First-principles data

In experiments on bulk BAs (zinc blende, F-43m), the smallest direct gap is 4.12 eV (300 K, spectroscopic ellipsometry). With rVV10, we obtain for a two-dimensional structure of BAs (boron arsenide) [No. 42] (1L) a theoretical direct band gap of 0.774 eV.
With r²SCAN+rVV10, we obtain for the (111) face of antifluorite rubidium selenide (9.2 Å thin film) a theoretical direct band gap of 2.309 eV.
With HSE06@PBE, we obtain for the (001) face of SnGeO4 [No. 14] (7.6 Å thin film) a theoretical direct band gap of 2.592 eV.
Calculations on the (11-20) face of AlCu2InO4 [No. 164] (6.2 Å thin film) with DFT-HSE06 yield a theoretical direct band gap of 1.692 eV.
Calculations on the (010) face of Al3PAsSb [No. 8] (8.2 Å thin film) with revPBE yield a theoretical direct band gap of 1.285 eV.
As measured, InAs (wurtzite, P63mc) has a band gap of 0.48 eV (nanostructure, 10 K, polarized photocurrent spectroscopy). Calculations on the (11-20) face of wurtzite indium arsenide [No. 186] (8.6 Å thin film) with HSEsol yield a theoretical direct band gap of 1.656 eV.
With DFT-PBEsol, we obtain for the (010) face of SnGeS2 [No. 8] (7.7 Å thin film) a theoretical direct band gap of 0.906 eV.
With DFT-PBEsol, we obtain for the (110) surface of GeSiO4 [C2221] (15.0 Å film) a theoretical direct band gap of 4.238 eV.
With HSE06@PBE, we obtain for the (100) face of TlGaSe2 (thallium gallium diselenide) [No. 140] (11.7 Å thin film) a theoretical direct band gap of 1.049 eV.
With DFT (LDA), we obtain for the (100) face of PbCdTe2 [No. 31] (9.1 Å thin film) a theoretical direct band gap of 0.865 eV.
Calculations on the (11-20) face of HgZnSeTe [No. 156] (6.5 Å thin film) with HSE06+D3(BJ) yield a theoretical direct band gap of 2.142 eV.
With PBE0@PBE, we obtain for a two-dimensional structure of HfSSe [No. 164] (4-layer) a theoretical direct band gap of 3.170 eV.
With DFT (LDA), we obtain for the (11-20) surface of LiAgCl2 [R3m] (8.0 Å film) a theoretical direct band gap of 2.703 eV.
Calculations on the (11-20) surface of GaAlPAs [P3m1] (3.9 Å film) with HSE06@PBE yield a theoretical direct band gap of 2.797 eV.
With HSE06@PBE, we obtain for the (010) face of In2GaP3 [No. 44] (6.1 Å thin film) a theoretical direct band gap of 1.700 eV.
When SnSe2 (P-3m1) is measured, the smallest direct gap is 1.62 eV (CdI2 type (C6), direct transition, optical absorption). With DFT (LDA), we obtain for 1T-tin diselenide [No. 164] a theoretical direct band gap of 0.638 eV.
Experimentally, AgGaS2 (I-42d) has a band gap of 2.55 eV (chalcopyrite). With PBE0@PBE, we obtain for chalcopyrite AgGaS2 [I-42d] a theoretical direct band gap of 2.755 eV.
Calculations on a two-dimensional structure of WMo2S3Se3 [No. 8] (1L) with PBE+D3(BJ) yield a theoretical direct band gap of 1.667 eV.
With DFT-PBE, we obtain for a two-dimensional structure of SnGeSe2 [No. 26] (1L) a theoretical direct band gap of 1.218 eV.
Calculations on the (010) face of Ge2STe [No. 8] (6.0 Å thin film) with HSE06@PBE yield a theoretical direct band gap of 1.492 eV.
Experimentally, bulk CdTe (zincblende, F-43m) has a band gap of 1.49 eV (298 K, direct). With revPBE, we obtain for the (110) face of zinc blende cadmium telluride [No. 216] (11.6 Å thin film) a theoretical direct band gap of 1.444 eV.
Calculations on the (11-20) surface of Ga3P2As [P3m1] (5.8 Å film) with PBEsol+D3 yield a theoretical direct band gap of 0.550 eV.
Measurements on bulk MgO (cubic, Fm-3m) find a band gap of 7.5 eV. With HSE06+D3(BJ), we obtain for the (11-20) surface of wurtzite MgO [P63mc] (9.9 Å film) a theoretical direct band gap of 4.644 eV.
With PBE0@PBE, we obtain for Mg2SO [No. 123] a theoretical direct band gap of 5.119 eV.
With HSE06@PBE, we obtain for Mo2S3Se [No. 6] a theoretical direct band gap of 2.004 eV.
With HSE06@PBE, we obtain for In6Se5S [No. 8] a theoretical direct band gap of 0.958 eV.
With DFT-PBE, we obtain for the (010) face of SnSiO4 [No. 65] (12.9 Å thin film) a theoretical direct band gap of 1.566 eV.
With vdW-DF, we obtain for the (100) face of IrCoSi2 [No. 4] (4.6 Å thin film) (remark: doubtful: the gap is so narrow that the bands may be crossed or inverted) a theoretical direct band gap of 0.226 eV.
With DFT (LDA), we obtain for Pb2Si3C5 [No. 5] a theoretical direct band gap of 1.973 eV.
With DFT-HSE06, we obtain for BiSbTe3 [No. 10] a theoretical direct band gap of 0.338 eV.
Calculations on Ga2SeS [No. 156] with PBE+D3(BJ) yield a theoretical direct band gap of 1.124 eV.
Experiment gives MoTe2 (P63/mmc) a smallest direct gap of 1.06 eV (roughly, as the A exciton's energy, at an unstated temperature, by spectroscopic ellipsometry, on exfoliated multilayer flakes). With HSE06@PBE, we obtain for a two-dimensional structure of 2H-molybdenum ditelluride [No. 194] (2-layer) a theoretical direct band gap of 1.575 eV.